{"formula": "triclinic ordered Ga0.5Al0.5As0.375Sb0.625", "sg": "P1", "case": "tin dopant on a gallium site (site 1 of 4), 1/8 substitution", "xc": "r2SCAN+D3(BJ)+SOC", "remark": "doubtful: it includes the strain energy of another functional's geometry", "substitution energy [eV]": 0.96}
{"formula": "Pd12ZrGe2Si3", "sg": "P-6", "xc": "DFT-r2SCAN", "V/N [Å^3/atom]": 15.0}
{"formula": "Pd2Si", "sg": "P-62m", "xc": "revPBE", "near-Fermi-level density of states (DOS, window half-width ≈ 0.2 eV) [states/eV per atom]": 0.196}
{"formula": "TiAl4", "sg": "R-3m", "case": "(11-20) surface, 7.3 Å film", "xc": "DFT-r2SCAN", "surface energy [J/m^2]": 1.26}
{"formula": "Hf3Zr3N4O6", "sg": "Cm", "case": "V substituting for Hf (site 3 of 3), 16.7% V", "xc": "HSE03", "theoretical largest E_g near the Fermi energy [eV]": 2.429, "theoretical ε(lowest unoccupied) − ε(highest occupied) [eV]": 2.429, "net magnetic moment of the simulation cell (spin only) [Bohr magnetons]": 1, "largest local magnetic moment (spin contribution) [Bohr magnetons]": 0.843}
{"formula": "SnSe2 (tin diselenide)", "case": "two-dimensional crystal", "xc": "DFT-HSE06", "CBM depth below vacuum [eV]": 5.14}
{"formula": "trigonal SnGe2S3", "sg": "P3m1", "case": "(11-20)-oriented surface, 7.7 Å thin film", "xc": "LAK", "CBM depth below vacuum [eV]": 3.64}
{"formula": "tetragonal BaPtSi3", "sg": "I4mm", "xc": "rev-vdW-DF2", "near-Fermi-level density of states (DOS, window half-width ≈ 0.4 eV) [states/eV per atom]": 0.308}
{"formula": "monoclinic ordered Sn0.2Si0.3Ge0.5", "sg": "Cm", "case": "neutral germanium on the silicon site (site 1 of 2), 30-atom simulation cell", "xc": "DFT-r2SCAN", "average displacement of first-nearest-neighbor atoms away from the defect site [Å]": 0.042, "maximum host-atom displacement [Å]": 0.043}
{"formula": "rhombohedral Al4Zr2C5", "sg": "R-3m", "case": "neutral aluminum on the zirconium site, 44-atom simulation cell", "xc": "DFT-r2SCAN", "near-Fermi-level density of states (DOS, window half-width ≈ 0.4 eV) [states/eV per atom]": 0.137}
{"formula": "rhombohedral ordered PbSe0.5Te0.5", "sg": "R-3m", "case": "(11-20)-oriented surface, 4.4 Å thin film", "xc": "HSE03", "theoretical E_g (direct) [eV]": 1.739, "observed": "bulk PbSe0.5Te0.5 (alloy, Fm-3m): band gap = 0.3 eV (300 K, optical gap)"}
{"formula": "monoclinic KAuO2 (potassium aurate)", "sg": "P2_1/c", "xc": "DFT-PBEsol", "theoretical bandgap [eV]": 0.85}
{"formula": "stishovite (silica)", "sg": "P4_2/mnm", "case": "(110)-oriented surface, 8.9 Å thin film", "xc": "HSE06@PBE", "CBM depth below vacuum [eV]": 3.67, "observed": "SiO2 (amorphous): electron affinity = 0.9 eV (300 K, approximate)"}
{"formula": "monoclinic ordered Sb2S0.5Se1.5Te", "sg": "Cm", "case": "two-dimensional crystal, number of layers: 1", "xc": "rev-vdW-DF2", "remark": "doubtful", "CBM depth below vacuum [eV]": 5.08}
{"formula": "orthorhombic MgZnSiO4", "sg": "Imma", "xc": "HSE06+D3(BJ)", "theoretical largest E_g near the Fermi energy [eV]": 4.736, "theoretical ε(lowest unoccupied) − ε(highest occupied) [eV]": 4.736}
{"formula": "rhombohedral ordered KBa1.5Sr1.5", "sg": "R3m", "xc": "DFT-PBE", "a-axis lattice constant [Å]": 7.074, "lattice parameter c [Å]": 34.65, "density [g/cm^3]": 2.498, "avg. NN distance r_NN [Å]": 4.301, "average distance between Sr and its 8 nearest neighbours [Å]": 4.326}
{"formula": "monoclinic HfSnGe4Si2O16", "sg": "C2/m", "xc": "DFT-PBE", "remark": "doubtful: it includes the strain energy of another functional's geometry", "formation energy per atom [eV per atom]": -1.99}
{"formula": "cubic Ga4P3N", "sg": "P-43m", "case": "neutral fluorine interstitial defect, 32-atom simulation cell", "xc": "DFT-PBE", "remark": "doubtful", "near-Fermi-level density of states (DOS, window half-width ≈ 0.4 eV) [states/eV per atom]": 0.162}
{"formula": "calcite-type InBO3", "sg": "R-3c", "case": "neutral In vacancy, 40-atom cell", "xc": "DFT-PBEsol", "net magnetic moment of the simulation cell (spin only) [Bohr magnetons]": 3, "largest local magnetic moment (spin contribution) [Bohr magnetons]": 0.248}
{"formula": "trigonal CdZn2Te3", "sg": "P3m1", "xc": "SevenNet-0 (machine-learned potential)", "V/N [Å^3/atom]": 31.7}
{"formula": "trigonal Ti2HfCN2", "sg": "P3m1", "xc": "DFT-PBE", "formation energy per atom [eV per atom]": -1.47}
{"formula": "rhombohedral ordered Mg0.5Zn0.5O", "sg": "R-3m", "case": "(10-10)-oriented surface, 5.3 Å thin film", "xc": "PBE+D3", "VBM depth below vacuum [eV]": 4.86}
{"formula": "orthorhombic ordered Hf0.5ZrTi0.5N", "sg": "Amm2", "case": "(010)-oriented surface, 7.6 Å thin film", "xc": "optB88-vdW", "WF [eV]": 2.82}
{"formula": "tetragonal Lu6ZnSnC2", "sg": "P4/mmm", "xc": "DFT-PBEsol", "a-axis lattice constant [Å]": 4.684, "lattice parameter c [Å]": 9.380}